Simulation summary

Compound, Symmetry, Functional, Lattice parameter along the a axis [Å], Lattice parameter b [Å], Unit cell dimension c [Å], α [°], Crystallographic angle β [°], γ [°], expt.
BiAgP2S6, P-1, r²SCAN-L, 6.469, 7.323, 9.765, 93.47, 90.56, 95.82, "a = 6.383, b = 7.144, c = 9.537 Å (single crystal, 298 K, single-crystal X-ray diffraction, on the paper's own axes)"